Cu3SbS4 [P-43m, no. 215], +2.4% uniaxial deformation along [111], cell otherwise fixed
functional: r2SCAN
remark: without LO-TO splitting
highest optical phonon frequency at Γ: 293 1/cm
experiment: Cu3SbS4 (I-42m): highest zone-centre phonon = 344 cm⁻¹ (film, Raman)

cesium sodium thallium chloride CsNa2TlCl4 [P2/m, no. 10]
functional: r2SCAN
reciprocal of the direction-averaged inverse hole effective mass: 1.382 mₑ

Al2Ga2Cd3ZnCa2 [C2, no. 5]
functional: r2SCAN
lattice parameter along the a axis: 6.054 Å
lattice constant b: 11.70 Å
c-axis length: 6.056 Å
ρ_calc: 5.236 g/cm³
mean NN distance: 2.719 Å
angle β between the conventional lattice vectors a and c: 90.51 deg

rubidium magnesium mercury fluoride Rb2MgHgF6 [Fm-3m, no. 225]
functional: DSH
computed band-gap energy: 8.31 eV

ordered PbS0.2Te0.8 [C2/m, no. 12]
functional: r2SCAN
lowest zone-centre optic mode frequency (negative when imaginary): -25.67 1/cm

Li3SbS4 [P-43m, no. 215]
functional: HSE06
computed direct gap Eg,dir: 2.466 eV

V-Mo-Zn-Sn compound V6Mo3ZnSn2 [Immm, no. 71]
functional: MACE-MPA-0 (machine-learned potential)
lowest zone-centre optic mode frequency (negative when imaginary): 70.50 1/cm

TiAuZn4 [P6/mmm]
functional: HSE06
density of states within about 0.2 eV of the Fermi energy: 0.398 states/eV per atom

Cu-Sn compound Cu3Sn [P63/mmc, no. 194], strained +1.5% in shear between [1-100] and [11-20]
functional: PBEsol
lowest zone-centre optic mode frequency (negative when imaginary): 84.96 1/cm

Ag2BeGeS4 [I-4, no. 82]
functional: r2SCAN+D3(BJ)-ATM
direction-averaged optical dielectric constant: 6.451
n_avg (long-wavelength limit, mean over directions): 2.540

Pd-Pt-In compound Pd2PtIn3 [P-3m1, no. 164]
functional: r2SCAN
ρ_calc: 11.85 g/cm³
mean NN distance: 2.796 Å
mean bond length at the Pd site for 8-fold coordination: 2.844 Å
mean bond length at the Pt site for 8-fold coordination: 2.827 Å

Ca2SCl2 [P-3m1, no. 164]
functional: r2SCAN+D3(BJ)
average volume per atom: 25.4 Å3/atom

Tl2H2I3Br [Fmm2, no. 42]
functional: r2SCAN
formation energy: -0.55 eV atom⁻¹

chromium silicide Cr3Si [Pm-3n, no. 223], -3.6% biaxial strain parallel to (110)
functional: HSE06
remark: without LO-TO splitting
highest optical phonon frequency at Γ: 503 1/cm

Li-Ga compound Li3Ga [Fm-3m, no. 225], -3.6% biaxial strain parallel to (110)
functional: HSE06
remark: without LO-TO splitting
highest optical phonon frequency at Γ: 435 1/cm

CsSnGaF6 [P1]
functional: PBEsol
bulk modulus B0: 19 GPa

barium lanthanum silver sulfide BaLaAgS3 [Cmcm, no. 63], +3% [001] uniaxial strain
functional: HSE06
computed direct gap Eg,dir: 2.973 eV
strain energy: 4.925 meV/atom
longitudinal stress in uniaxial tension (+) or compression (−): 1.936 GPa

Fr2KLaI6 [Fm-3m]
functional: r2SCAN
average volume per atom: 54.6 Å3/atom

Sc2HfCu [P4/mmm]
functional: vdW-DF3-opt2
formation energy: -0.13 eV atom⁻¹

Rh6CuNiAl4 [I4/mmm], -0.75% biaxial strain in the (100) plane
functional: PET-OMat-S (machine-learned potential)
remark: without LO-TO splitting
highest optical phonon frequency at Γ: 362 1/cm

Zn2Hg2Se3Te [Cm, no. 8], -1.2% biaxial strain parallel to (001)
functional: PBEsol
lowest zone-centre optic mode frequency (negative when imaginary): 20.62 1/cm

ordered K2S0.5Se0.5 [P4/mmm, no. 123]
functional: PBEsol
bulk modulus B0: 19 GPa

cesium potassium lead oxide CsKPb2O3 [C2, no. 5]
functional: HSE06
computed direct gap Eg,dir: 2.590 eV

sodium tin phosphide NaSnP [P63mc, no. 186]
functional: rev-vdW-DF2
remark: without LO-TO splitting
highest optical phonon frequency at Γ: 313 1/cm

magnesium lanthanum palladium germanide MgLaPd2Ge2 [P-3m1, no. 164]
functional: r2SCAN
formation energy: -0.82 eV atom⁻¹

B2 YMg [Pm-3m, no. 221]
functional: PBEsol
density of states within about 0.2 eV of the Fermi energy: 1.273 states/eV per atom
average electron speed at the Fermi level: 2.983 10⁵ m/s
Voigt–Reuss–Hill shear modulus: 20.99 GPa
Hill-averaged Young's modulus: 54.22 GPa
stiffness matrix element C11: 53.61 GPa
stiffness matrix element C12: 38.30 GPa
experiment: shear modulus = 26.8 GPa (Voigt average from measured stiffnesses), C11 = 53.3 GPa, C12 = 36.4 GPa

zirconium nickel oxide Zr3NiO [Cmcm, no. 63], +0.75% biaxial strain parallel to (010)
functional: PBEsol
density of states within about 0.2 eV of the Fermi energy: 0.672 states/eV per atom
strain energy: 1.647 meV/atom
⟨σ∥⟩ (tension positive): 2.205 GPa

lanthanum niobium vanadium oxide La2NbVO8 [I-4m2, no. 119]
functional: rSCAN
remark: doubtful: it includes the strain energy of another functional's geometry
formation energy: -3.38 eV atom⁻¹

Sb2Ti4O11 [C2/m, no. 12]
functional: PBEsol
largest normal-mode wavenumber at the simulation cell's Brillouin-zone center: 907.3 1/cm

C49 ZrSi2, -3% biaxial strain parallel to (001)
functional: PBEsol
remark: without LO-TO splitting
highest optical phonon frequency at Γ: 449 1/cm

lithium vanadium sulfide LiVS3 [Cm, no. 8]
functional: HSE06
computed band-gap energy: 1.82 eV

Li3PS4 [I-42m, no. 121]
functional: r2SCAN+D4
computed direct gap Eg,dir: 3.284 eV